Computed values

Ni was studied in revPBE, where its c12 equals 147.5 GPa, its c44 equals 125.5 GPa and its highest spin magnetic moment among all atomic sites equals 0.660 Bohr magnetons. When it is measured, the C12 is 155 GPa (single crystal, mean of published measurements), the C44 is 123.5 GPa (10 MHz pulse-echo) and the ordered moment is 0.6 μB (fcc, for Ni, 0 K, neutron diffraction).

Within r2SCAN, bcc Fe (space group No. 229) is found to have a c12 of 140.1 GPa, a c44 of 97.17 GPa and a highest spin magnetic moment among all atomic sites of 2.777 Bohr magnetons. Experiment gives it a C12 of 146 GPa (single crystal, derived from measured Young's and shear moduli), a C44 of 118 GPa (single crystal, 300 K) and an ordered moment of 2.2 μB (for Fe, polarized neutron diffraction).

fcc Co was studied in r2SCAN, where its c12 equals 177.2 GPa, its c44 equals 172.2 GPa, its highest spin magnetic moment among all atomic sites equals 1.933 Bohr magnetons, its VRH Poisson's ratio equals 0.279, its longitudinal wave velocity of the polycrystalline aggregate equals 6.369 km/s and its transverse sound velocity v_t of the polycrystalline aggregate equals 3.527 km/s. Experiment gives it a C12 of 160 GPa (298 K), a C44 of 92 GPa (298 K) and a Poisson's ratio of 0.337 (β (fcc), 298 K). Experiment gives Co (P63/mmc) a longitudinal speed of sound of 5.73 km/s (polycrystal) and a transverse speed of sound of 3000 m/s. Experiment gives Co (cubic close-packed (fcc), nanocrystalline, Fm-3m) an ordered moment of 1.8 μB (film, 21.6 nm, for Co, 300 K, SQUID magnetometry).